SrPbZrRuO6 in Pmmm, orthorhombic was studied in r2SCAN meta-GGA, where its density of states within about 0.2 eV of the Fermi level equals 0.461 states/eV per atom. Within PBE+D3(BJ), FeNbS4 in P-6m2 is found to have a formation energy of -0.78 eV/atom. Al3As2Sb in Imm2 was studied in GGA-PBE (remark: doubtful), where its mean electronic relative permittivity equals 10.62. Within GGA-PBEsol, MnFePd3Ni3 in Pmmm (at 4.5 GPa) is found to have a magnetic moment of 1.21 μB/atom. Within GGA-PBE, YNiGa3 in Pnma, orthorhombic is found to have a lattice constant a of 8.152 Å, a lattice constant b of 4.082 Å and a lattice constant c of 10.52 Å. SiO2 in I4_1/amd, tetragonal was studied in SCAN, where its volume equals 8.5 Å³/atom. As measured, SiO2 (P3221) has a volume of 12.58 Å³/atom (298 K, diffraction). Within PET-OMat-S (machine-learned potential), B2 NiMn in Pm-3m, cubic ((001) plane strained biaxially by +2%) (remark: without LO-TO splitting) is found to have a highest zone-center phonon of 238 cm-1. Cd3P2 in Ia-3, cubic was studied in PBE+D3(BJ) (remark: doubtful: so small a gap may close between the k-points), where its calculated band gap equals 0.02 eV. Experiment gives Cd3P2 (tetragonal, P42/nmc) a band gap of 0.56 eV (low temperature, from Kane-model analysis, optical measurements).